{"formula": "PdNiGe2", "sg": "#31", "case": "+1.2% uniaxial strain along [010]", "xc": "DFT-PBEsol", "density of states within about 0.2 eV of the Fermi energy [states/eV per atom]": 0.310, "uniaxial stress (tension positive) [GPa]": 1.260}
{"formula": "cubic perovskite SrNbO3", "sg": "#221", "case": "-1% biaxial strain in the (001) plane", "xc": "WC", "density of states within about 0.2 eV of the Fermi energy [states/eV per atom]": 0.232, "total energy per atom referenced to zero strain [meV atom⁻¹]": 3.227, "half-trace of the in-plane stress tensor (compression negative) [GPa]": -4.190}
{"formula": "AlWCo6", "sg": "#123", "xc": "DFT-r2SCAN", "density of states within about 0.2 eV of the Fermi energy [states/eV per atom]": 0.739, "spin polarization around the Fermi energy [%]": -73.76, "maximum site-projected spin moment [Bohr magnetons]": 1.554}
{"formula": "hexagonal nickel selenide", "sg": "#194", "xc": "DFT-PBE", "density of states within about 0.2 eV of the Fermi energy [states/eV per atom]": 0.664, "Drude plasma energy ħω_p averaged over directions [eV]": 5.159, "Drude ħω_p (c-axis component) [eV]": 6.096, "directionally averaged resistivity–mean free path product [10⁻¹⁶ Ω m²]": 8.537, "ρλ product along [001] [10⁻¹⁶ Ω m²]": 5.932}
{"formula": "HfTiB2", "sg": "#26", "case": "+2% uniaxial strain along [100], other dimensions held", "xc": "rSCAN", "density of states within about 0.2 eV of the Fermi energy [states/eV per atom]": 0.450}
{"formula": "Ti2NbCN2", "sg": "#164", "xc": "DFT-PBEsol", "remark": "doubtful: the k-mesh, or the interpolation on it, may be too coarse", "density of states within about 0.2 eV of the Fermi energy [states/eV per atom]": 0.358}
{"formula": "NiTe", "case": "sheet", "xc": "DFT (LDA)", "density of states within about 0.2 eV of the Fermi energy [states/eV per atom]": 0.986}
{"formula": "ZrSe2", "sg": "P63/mmc", "xc": "SCAN", "remark": "doubtful", "density of states within about 0.2 eV of the Fermi energy [states/eV per atom]": 0.119}
{"formula": "Cu2TeBr2", "sg": "#47", "xc": "PBEsol+D3", "density of states within about 0.2 eV of the Fermi energy [states/eV per atom]": 0.749}
{"formula": "antiperovskite tetracobalt nitride", "case": "on the lattice of Mn4N", "expt.": "Co4N (Pm-3m): ordered moment = 1.48 μB (film, for Co, 300 K, XMCD)", "xc": "WC", "density of states within about 0.2 eV of the Fermi energy [states/eV per atom]": 1.339, "spin polarization around the Fermi energy [%]": -78.05, "maximum site-projected spin moment [Bohr magnetons]": 1.882}
{"formula": "Y3InP4", "sg": "Pm-3m", "xc": "WC", "density of states within about 0.2 eV of the Fermi energy [states/eV per atom]": 0.220}
{"formula": "Ni4GeSi", "sg": "#187", "xc": "DFT-r2SCAN", "density of states within about 0.2 eV of the Fermi energy [states/eV per atom]": 0.554}
{"formula": "IrSn2", "sg": "#225", "xc": "rev-vdW-DF2", "density of states within about 0.2 eV of the Fermi energy [states/eV per atom]": 0.488, "average Fermi velocity [10⁵ m/s]": 6.892}
{"formula": "B1 zirconium nitride", "xc": "DFT-PBEsol", "density of states within about 0.2 eV of the Fermi energy [states/eV per atom]": 0.328, "average Fermi velocity [10⁵ m/s]": 10.31}
{"formula": "cobalt aluminide", "sg": "#166", "case": "+1% biaxial strain in the (0001) plane, other dimensions held", "xc": "DFT-PBE", "remark": "doubtful", "density of states within about 0.2 eV of the Fermi energy [states/eV per atom]": 0.856}
{"formula": "sodium iron arsenide", "sg": "#129", "xc": "DFT-PBEsol", "density of states within about 0.2 eV of the Fermi energy [states/eV per atom]": 0.501}
{"formula": "Ga2NAs", "sg": "P3m1", "case": "-0.5% biaxial strain in the (10-10) plane", "xc": "PBE+D3", "density of states within about 0.2 eV of the Fermi energy [states/eV per atom]": 0.142, "total energy per atom referenced to zero strain [meV atom⁻¹]": 0.448, "half-trace of the in-plane stress tensor (compression negative) [GPa]": -0.902}
{"formula": "PtNiGeSi", "sg": "#11", "case": "+3% uniaxial strain along [010], other dimensions held", "xc": "DFT-PBEsol", "density of states within about 0.2 eV of the Fermi energy [states/eV per atom]": 0.367, "total energy per atom referenced to zero strain [meV atom⁻¹]": 8.453, "uniaxial stress (tension positive) [GPa]": 6.153}
{"formula": "PtNi3Si4", "sg": "Pm", "case": "at 2.5 GPa", "xc": "DFT (LDA)", "density of states within about 0.2 eV of the Fermi energy [states/eV per atom]": 0.263}
{"formula": "EuSnN2", "sg": "#156", "case": "+1.6% biaxial strain in the (0001) plane", "xc": "DFT-PBEsol", "remark": "doubtful: the average over energy may be far from the value at the Fermi level itself, and can even change the other way", "density of states within about 0.2 eV of the Fermi energy [states/eV per atom]": 1.095}
{"formula": "YBi2", "sg": "#63", "xc": "DFT-r2SCAN", "remark": "doubtful", "density of states within about 0.2 eV of the Fermi energy [states/eV per atom]": 0.450}
{"formula": "TiAg", "sg": "#221", "xc": "vdW-DF-cx", "density of states within about 0.2 eV of the Fermi energy [states/eV per atom]": 0.985, "average Fermi velocity [10⁵ m/s]": 2.872, "spin polarization around the Fermi energy [%]": -0.41, "maximum site-projected spin moment [Bohr magnetons]": 0.716}
{"formula": "TiAl3-type TaNi3", "case": "at 6 GPa", "xc": "DFT-PBEsol", "density of states within about 0.2 eV of the Fermi energy [states/eV per atom]": 0.366, "average Fermi velocity [10⁵ m/s]": 4.464}
{"formula": "AuAlI4", "sg": "#166", "xc": "r²SCAN+D3(BJ)-ATM+SOC", "density of states within about 0.2 eV of the Fermi energy [states/eV per atom]": 0.778}